Calculated properties

MgZn3O4 (space group P3m1), (11-20) plane strained biaxially by +2.4% | PBE | calculated lowest direct band-gap energy E_dir 1.101 eV [measured: Mg0.25Zn0.75O (alloy, wurtzite, P63mc): band gap = 3.8 eV (film, 300 K, optical absorption)]
AlB3N3P (space group Pmm2), at 3 GPa | GW (G0W0 from PBEsol) | calculated lowest direct band-gap energy E_dir 2.013 eV
Sr2TiN2F2 (space group I4/mmm), at 10 GPa | r2SCAN | calculated lowest direct band-gap energy E_dir 0.705 eV
Cu2ScAlO4 (space group P-3m1) | GW (G0W0 from PBE) | calculated lowest direct band-gap energy E_dir 3.523 eV
Zr2GeSiO8 (space group R3m), at 6 GPa | PBE | calculated lowest direct band-gap energy E_dir 4.735 eV
AlSb (space group F-43m) | HSE06@PBE | calculated lowest direct band-gap energy E_dir 2.136 eV [measured: smallest direct gap = 2.3 eV (zincblende, 0 K, at zone centre)]
Ag2CeAs2 (space group P-3m1) | r2SCAN | calculated lowest direct band-gap energy E_dir 0.532 eV
MgZnO2 (space group P3m1), (0001) plane strained biaxially by +1% | HSE06@PBE | calculated lowest direct band-gap energy E_dir 3.445 eV [measured: MgZnO2 (alloy, P63mc): band gap = 4.5 eV (film)]
BaCaHfZrO6 (space group Pmmm) | PBE0@PBE | calculated lowest direct band-gap energy E_dir 6.050 eV
PtS2, 2D sheet | HSE06@PBE | calculated lowest direct band-gap energy E_dir 2.711 eV
PbCdSe2 (space group R-3m) | LDA | calculated lowest direct band-gap energy E_dir 0.609 eV
KBaHfNbO6 (space group F-43m) | rSCAN | calculated lowest direct band-gap energy E_dir 2.862 eV
In3GaSe4 (space group P3m1), (0001) plane strained biaxially by +2% | r2SCAN+D4 | calculated lowest direct band-gap energy E_dir 0.344 eV
trigonal Te (space group P3_121), uniaxial strain ∥ [1-100]: +2% | LDA (VWN) (remark: doubtful: the gap is so narrow that the bands may be crossed or inverted) | calculated lowest direct band-gap energy E_dir 0.046 eV [measured: unstrained Te (P3221): band gap = 0.33 eV]
high quartz (SiO2), +4.5% strain along the [1-100] axis, no transverse cell relaxation | HSE06 | calculated lowest direct band-gap energy E_dir 7.307 eV [measured: unstrained SiO2 (P42/mnm): optical gap = 8.75 eV (single crystal, 290 K, optical absorption threshold)]
Ge2Y2Te5 (space group P-3m1) | HSEsol | calculated lowest direct band-gap energy E_dir 1.289 eV
PbSnO3 (space group I4/m), (001) plane strained biaxially by -3%, remaining dimensions unchanged | PBE | calculated lowest direct band-gap energy E_dir 1.745 eV [measured: unstrained PbSnO3 (Fd-3m): band gap = 2.8 eV (powder, UV-vis diffuse reflectance)]
YSc2Al2N5 (space group R3m) | LAK | calculated lowest direct band-gap energy E_dir 1.728 eV
tetragonal SrHfO3 | PBE0 | calculated lowest direct band-gap energy E_dir 6.522 eV [measured: SrHfO3 (Pnma): band gap = 6.1 eV (film, spectroscopic ellipsometry)]
Rb2PtF6 (space group P-3m1) | PBE0@PBE | calculated lowest direct band-gap energy E_dir 5.511 eV
HfSSe (space group P2_1/m) | PBE+D3(BJ) | calculated lowest direct band-gap energy E_dir 0.738 eV
SiGe (space group P3m1), at 4 GPa | PBE | calculated lowest direct band-gap energy E_dir 0.573 eV
Al3PAs2 (space group I-4m2), uniaxial strain ∥ [100]: +0.75% | PBEsol | calculated lowest direct band-gap energy E_dir 1.671 eV
In2AlGaSb3As (space group Amm2) | LAK | calculated lowest direct band-gap energy E_dir 0.191 eV